With r2SCAN meta-GGA, we obtain for O3 Pb1 Rb2 (#36) a calculated least direct gap of 1.89 eV.

Calculations on ordered Na0.8Li0.2F (#139) with r2SCAN meta-GGA yield a formation energy of -2.96 eV/atom.

Calculations on Nb6TcAu (Pm-3) with r2SCAN meta-GGA yield a volume of 17.5 Å³/atom.

With DFT (PBE), we obtain for CaSe2 (Pnnm) a formation energy of -1.23 eV/atom.

With r2SCAN meta-GGA, we obtain for Co2 O6 Sr1 Th1 (#1) a largest atomic moment of 2.77 μB, a magnetisation of 0.41 T and a lead of parallel spins over the best other order of 4 meV per magnetic atom.

With r2SCAN meta-GGA, we obtain for Ge2 Ni3 P1 (#63) a volume of 13.2 Å³/atom.

Calculations on Au2 Cu2 Gd1 Mg4 (#139) with r2SCAN meta-GGA yield a bulk modulus of 71 GPa.

Calculations on Be1 Bi1 Cl5 (#62) with r2SCAN+rVV10 yield a density of 3.38 g/cm³, an energy above competing phases of 71 meV/atom and a cohesive energy of 3.21 eV/atom.

With DFT (PBE), we obtain for Cd1 Co3 N1 (#221) a calculated band gap of 0.00 eV.

With GW (G₀W₀@r2SCAN), we obtain for α-GeSe (#62) a calculated band gap of 1.53 eV. In the lab, it shows a band gap of 1.08 eV (powder, optical reflectance).

Calculations on Os2 P2 Sr1 (#139) with r2SCAN+rVV10 yield a volume of 18.4 Å³/atom.

With DFT (PBE), we obtain for Ba2SmReO6 (Fm-3m) (remark: 4f moments left out) a net magnetic moment of 0.00 μB/atom.

With DFT (PBE), we obtain for O1 S1 Zr3 (#63) a formation energy of -1.63 eV/atom.

Calculations on F6 Hf1 Hg1 (#148) with HSE06 hybrid DFT yield a calculated least direct gap of 6.49 eV, a density of 5.17 g/cm³ and an energy above competing phases of -22 meV/atom.

Calculations on Al1 La1 O3 (#140) with r2SCAN meta-GGA yield a formation energy of -3.62 eV/atom. Experimentally, La2Al2O6 (R-3c) has a formation enthalpy of -3588 kJ/mol (298 K).

Calculations on Ba8Mn13Pd3O40 (P2/m) (gap: HSE06, wavelength: 589, thickness: 500) with r2SCAN+U yield a calculated Kane energy of the transition across the least direct gap of 0.00 eV.

Calculations on Ge1 Pt1 S1 (#29) with DFT (PBE) yield a calculated least direct gap of 1.29 eV.

With r2SCAN meta-GGA, we obtain for the (01-12) surface of Pd2Al2Si (P-3m1) a surface energy of 1.24 J/m2.

Calculations on Pd1 Pt1 Te2 (#160) with r2SCAN+rVV10 yield a density of 10.14 g/cm³, a cohesive energy of 4.22 eV/atom and a states at Fermi level of 0.456 per eV per atom.

Calculations on Cu2 P2 Th1 (#62) with r2SCAN meta-GGA yield a formation energy of -0.90 eV/atom.

Calculations on Ca5Mn3As2F10 (Cm) with r2SCAN+U (remark: the magnetic order is undecided) yield a largest atomic moment of 4.25 μB and a magnetisation of 0.19 T.

Calculations on Cl5 Cs2 Fe1 (#123) with r2SCAN+U+rVV10 yield a net magnetic moment of 0.00 μB/atom.

Calculations on Be1 Ge1 Ti1 (#139) with r2SCAN meta-GGA yield a volume of 13.5 Å³/atom.

Calculations on Ac1 Ge1 Li1 O4 (#82) with r2SCAN meta-GGA yield a formation energy of -2.68 eV/atom.